First-principles data

compound	space group	case	method	remark	result	measured
Hf$_{2}$WTiO$_{8}$	Pm	-2.4% biaxial strain in the (001) plane	DFT (PBEsol)	-	density of electronic states g(E) within roughly 0.4 eV on either side of the Fermi level 0.355 states/eV per atom; maximum site-projected spin moment 0.004 Bohr magnetons; energy relative to the unstrained structure 11.42 meV per atom; mean biaxial stress (tension positive) -6.456 GPa	-
Ni4GeSi3	P21	-	DFT (r2SCAN)	-	density of electronic states g(E) within roughly 0.4 eV on either side of the Fermi level 0.271 states/eV per atom	-
ordered Sn$_{1.5}$Ge$_{0.5}$C	P3m1	at 12 GPa	DFT (PBEsol)	-	density of electronic states g(E) within roughly 0.4 eV on either side of the Fermi level 0.172 states/eV per atom	-
HfZrTi2Ge4Si4	C222	+1.5% uniaxial strain along [010], other dimensions held	DFT (r2SCAN)	-	density of electronic states g(E) within roughly 0.4 eV on either side of the Fermi level 0.343 states/eV per atom; energy relative to the unstrained structure 3.594 meV per atom; uniaxial stress (+ tensile, − compressive) 5.088 GPa	-
CuInSnO4	Pmc21	at 2.5 GPa	TPSS	-	density of electronic states g(E) within roughly 0.4 eV on either side of the Fermi level 0.192 states/eV per atom	-
TiV3O8	P2/m	+1% biaxial strain in the (001) plane	AM05	-	density of electronic states g(E) within roughly 0.4 eV on either side of the Fermi level 0.514 states/eV per atom; spin polarization near E$_{F}$ 80.33 %; maximum site-projected spin moment 0.924 Bohr magnetons	-
PdAu$_{2}$In$_{3}$	Cmmm	-3% biaxial strain in the (100) plane	DFT (PBE)	-	density of electronic states g(E) within roughly 0.4 eV on either side of the Fermi level 0.373 states/eV per atom	-
Pt2NiAg2Cu7	Pmm2	-	DFT (LDA)	-	density of electronic states g(E) within roughly 0.4 eV on either side of the Fermi level 0.461 states/eV per atom	-
Ta$_{5}$TiC$_{3}$Si$_{3}$	Cm	-2.25% biaxial strain in the (001) plane, other dimensions held	RPBE	-	density of electronic states g(E) within roughly 0.4 eV on either side of the Fermi level 0.399 states/eV per atom	-
CuNi$_{2}$O$_{3}$	Cmcm	-	DFT (PBE)	-	density of electronic states g(E) within roughly 0.4 eV on either side of the Fermi level 0.560 states/eV per atom; spin polarization near E$_{F}$ 13.18 %; maximum site-projected spin moment 1.406 Bohr magnetons; energy relative to the ordered Cmmm structure -21.99 meV per atom	-
Te (tellurium)	C2/m	at 0.5 GPa	rev-vdW-DF2	doubtful: it relaxed to a cell whose proportions differ from the given one's by over 8%	density of electronic states g(E) within roughly 0.4 eV on either side of the Fermi level 0.573 states/eV per atom	-
YCr5Fe7	Imm2	+2% biaxial strain in the (001) plane	DFT (PBE)	doubtful	density of electronic states g(E) within roughly 0.4 eV on either side of the Fermi level 1.080 states/eV per atom; spin polarization near E$_{F}$ -3.86 %; maximum site-projected spin moment 1.991 Bohr magnetons	-
Ti3Ta5C4	P3m1	-0.5% uniaxial strain along [0001]	PW91	doubtful: the average over energy may be far from the value at the Fermi level itself, and can even change the other way	density of electronic states g(E) within roughly 0.4 eV on either side of the Fermi level 0.617 states/eV per atom	-
body-centered cubic elemental lithium	-	started as bcc	PW91	-	density of electronic states g(E) within roughly 0.4 eV on either side of the Fermi level 0.482 states/eV per atom; Voigt–Reuss–Hill shear modulus 4.33 GPa; Young's modulus (Voigt–Reuss–Hill average) 11.77 GPa; C$_{11}$ 14.87 GPa; C$_{12}$ 13.32 GPa; C$_{44}$ 11.00 GPa	shear modulus 4.23 GPa (bcc), Young's modulus 10.7 GPa (298 K, Hill average of elastic constants measured by nanoindentation), C11 13.5 GPa (cubic, single crystal, 298 K, adiabatic), C12 11.44 GPa (bcc, single crystal, 298 K), C44 10.8 GPa (bcc, 78 K)
Ge5SnSiC5	Pm	+1% uniaxial strain along [010], other dimensions held	DFT (r2SCAN)	-	density of electronic states g(E) within roughly 0.4 eV on either side of the Fermi level 0.123 states/eV per atom	-
ordered Hf$_{0.25}$Ti$_{0.75}$Ge$_{0.5}$Si$_{1.5}$	P2	-	DFT (LDA)	-	density of electronic states g(E) within roughly 0.4 eV on either side of the Fermi level 0.367 states/eV per atom	-